Calculated properties

PBEsol gives Ti2TaW5 in C2/m (+4.5% biaxial strain in the (001) plane) a theoretical energy gap of 0.00 eV.
r2SCAN+rVV10+SOC gives Ga4SnSb2Te in I-42m (at 4 GPa) a theoretical energy gap of 0.55 eV.
Experimentally, unstrained CeO2 (Fm-3m) has a band gap of 3.2 eV (bulk). r2SCAN gives ceria (cerium dioxide) (biaxially strained by +1% in the (001) plane) a theoretical energy gap of 2.08 eV.
r2SCAN+D3(BJ) gives Ga<sub>2</sub>In<sub>4</sub>As<sub>3</sub>PSb<sub>2</sub> in P1 (remark: doubtful: the gap is so narrow that the bands may be crossed or inverted) a theoretical energy gap of 0.10 eV.
HSE06 predicts that ZnMg<sub>3</sub>O<sub>4</sub> in P-43m has a theoretical energy gap of 4.45 eV.
Experimentally, LaSe2 (P21/c) has a band gap of 1.06 eV (film, optical transmission). HSE06 predicts that LaSe2 in Immm has a theoretical energy gap of 1.90 eV.
In experiments on MgO (Fm-3m), the band gap is 7.8 eV. GW (G0W0 from r2SCAN) gives MgO in Pm-3m a theoretical energy gap of 4.90 eV.
Experiment gives SrZnO2 (Pnma) a band gap of 3.95 eV (nanostructure, optical absorption edge). PBEsol gives SrZnO2 in P3121 a theoretical energy gap of 2.27 eV.
HISS predicts that AcF<sub>2</sub>I in P-3m1 (under uniaxial strain of -1.6% in the [1-100] direction) has a theoretical energy gap of 5.74 eV.
r2SCAN gives Mn<sub>2</sub>C in I4/mcm a theoretical energy gap of 0.00 eV.
HSE06 gives KRbO<sub>2</sub> in C2/c a theoretical energy gap of 3.88 eV.
HLE17 gives CdGe2O2Br2 in C2/m a theoretical energy gap of 3.19 eV.